Computed values

crystal & symmetry & system & theory & remark & result & experiment \\
\hline
CoZnO$_2$ & P-4m2, no. 115 & neutral O interstitial ($\mathrm{O_{i}}$), supercell size: 32 atoms & DFT-PBEsol & - & density of states within about 0.4 eV of the Fermi level 0.460 states/eV per atom; net spin moment of the cell 0.000 μB; largest spin moment on one atom 2.094 μB & - \\
(110)-oriented c-BN surface & - & thickness t = 6.4 Å & WC & - & computed smallest direct gap 2.499 eV & BN (hexagonal (layered), P63/mmc): smallest direct gap 6.42 eV (film, 300 K, photocurrent excitation spectroscopy) \\
Ga2PAs & P3m1 & - & DFT (r2SCAN) & - & computed widest gap near the Fermi level 1.097 eV; computed gap between filled and empty levels 1.097 eV & Ga2PAs (alloy, F-43m): band gap 2.0 eV (300 K) \\
Pb$_7$S$_6$Se & R-3m, no. 166 & - & PET-OMat-S (machine-learned potential) & - & bulk modulus 48 GPa & - \\
cubic Cs2PdI6 & Fm-3m, cubic & Ir(Pd), site fraction 1/4 & DFT-PBE & - & computed gap between filled and empty levels 0.000 eV & - \\
TiTa$_2$NbC$_4$ & P2/m, no. 10 & B-for-C substitution (BC) (next to 1 Nb, 3 Ta and 2 Ti), 6.25% B-doped & DFT (r2SCAN) & - & density of states within about 0.4 eV of the Fermi level 0.300 states/eV per atom & - \\
(10-10)-oriented Ta$_2$NbC$_3$ surface & P-3m1, no. 164 & thickness t = 8.2 Å & SevenNet-0 (machine-learned potential) & - & surface energy 3.12 J/m2 & - \\
trigonal Te & P3121 & - & DFT (LDA) & - & volume 31.5 Å³/atom & volume 34.00 Å³/atom (diffraction) \\
GaAlNP & R3m, no. 160 & neutral Al-site vacancy (VAl), supercell size: 28 atoms & DFT (LDA) & doubtful & net spin moment of the cell 0.409 μB; largest spin moment on one atom 0.112 μB & - \\
ordered Cd$_{0.5}$Hg$_{0.5}$Te & R3m, no. 160 & neutral Te-on-Hg antisite (TeHg), relative to the pure elements, supercell of 28 atoms & DFT-PBEsol & doubtful & formation energy 1.56 eV & - \\
IrO$_2$ & - & (100) film, roughly 9 Å in thickness, outermost O sites occupied by S & r2SCAN+SOC & - & work function 5.56 eV & - \\
Mg$_2$GeSiN$_4$ & Pc, no. 7 & O-for-N substitution (ON) (site 4 of 4), 1-in-16 replacement & DFT-PBEsol & - & net spin moment of the cell 0.926 μB; largest spin moment on one atom 0.257 μB & - \\
(10-10)-oriented ScAl$_3$O$_6$ surface & P-3m1, no. 164 & thickness t = 8.2 Å & SevenNet-l3i5 (machine-learned potential) & - & surface energy 1.08 J/m2 & - \\
(010)-oriented TaWMo surface & Amm2, no. 38 & thickness t = 9.0 Å & DFT-PBEsol & - & surface energy 3.20 J/m2 & - \\
(100)-oriented YSc$_5$N$_6$ surface & C2/m, no. 12 & thickness t = 6.9 Å & DFT-PBE & - & ionization potential 3.70 eV & - \\
(100)-oriented V$_3$RuCo$_2$Si$_3$ surface & Imm2, no. 44 & thickness t = 7.7 Å & DFT-PBEsol & - & computed band gap 0.00 eV & - \\
GeSi3 & C2 & (100) surface, 10.1 Å film, hydrogen-capped & DFT-PBEsol & - & computed smallest direct gap 0.331 eV & - \\
MnNiAlSi & F-43m, no. 216 & - & MACE-MPA-0 (machine-learned potential) & - & shear modulus (Hill average) 62.16 GPa; Young's modulus (Hill average) 162.8 GPa; elastic constant C11 191.7 GPa; elastic constant C12 118.2 GPa; elastic constant C44 88.38 GPa; Poisson's ratio (Hill average) 0.310 & - \\
NiBi$_2$SnO$_6$ & R3, no. 146 & neutral Bi-site vacancy (VBi) (site 2 of 2), supercell size: 30 atoms & DFT-PBEsol & - & largest spin moment on one atom 1.475 μB & - \\
Ti$_5$Te$_2$Se$_2$ & C2/m, no. 12 & - & DFT-PBEsol & - & formation energy -0.95 eV/atom & - \\
wurtzite ZnS & P6$_3$mc, no. 186 & neutral Zn-site vacancy (VZn), Zn-rich case, periodic cell with 36 atoms & SevenNet-l3i5 (machine-learned potential) & - & formation energy 3.57 eV & - \\
ordered In$_{0.75}$Ga$_{0.25}$P & R3m, no. 160 & neutral In-site vacancy (VIn) (site 2 of 3), relative to the pure elements, supercell of 32 atoms & MACE-MPA-0 (machine-learned potential) & - & formation energy 2.81 eV & - \\
TiSn$_2$Se$_6$ & R-3, no. 148 & - & DFT-PBE & - & density of states within about 0.2 eV of the Fermi level 0.437 states/eV per atom & - \\
(100)-oriented ordered PtGe$_{0.5}$Si$_{0.5}$ surface & Pmn2$_1$, no. 31 & thickness t = 7.3 Å & DFT-PBE & - & density of states within about 0.2 eV of the Fermi level 0.410 states/eV per atom & - \\